HSE06 hybrid DFT predicts that La₂CoRh₃Pt₆ [C2/m, No. 12] (remark: not the ground state; doubtful) has a volume of 18.0 Å³/atom.
MACE-MPA-0 (machine-learned potential) predicts that Zn₃Ga₅ [R3̄m, No. 166] has a volume of 17.7 Å³/atom.
DFT (PBEsol) predicts that CaAu₄Al₈ [I4/mmm, No. 139] has a volume of 17.3 Å³/atom.
HISS predicts that HfLi₄Hg [C2/m, No. 12] has a volume of 18.8 Å³/atom.
PET-OMat-S (machine-learned potential) gives ZrTa2SiC4 [P3m1] a volume of 13.9 Å³/atom.
HSE06 hybrid DFT gives Sc₂TlInSe₄ [P2/m, No. 10] a volume of 25.9 Å³/atom.
r2SCAN meta-GGA predicts that Sr₃Ir₂Ga₄ [C2/m, No. 12] has a volume of 23.7 Å³/atom.
HSE06 hybrid DFT predicts that Ti₂WNi [Cmmm, No. 65] (remark: doubtful: the cells may be in different spin or electronic states, so their differences needn't come from the stated change) has a volume of 14.7 Å³/atom.
DFT (PBEsol) gives BaMgAuZn [R3m] a volume of 26.4 Å³/atom.
PET-OMat-S (machine-learned potential) gives Sr₃CaAu₂P₂ [Cm, No. 8] a volume of 31.1 Å³/atom.
DFT (PBEsol) gives TiRhAs [F4̄3m, No. 216] a volume of 16.5 Å³/atom. Experimentally, TiRhAs (Pnma) has a volume of 14.88 Å³/atom (diffraction).
r2SCAN meta-GGA gives Zr₂CoNiGe₂ [Pmc2₁, No. 26] a volume of 15.4 Å³/atom.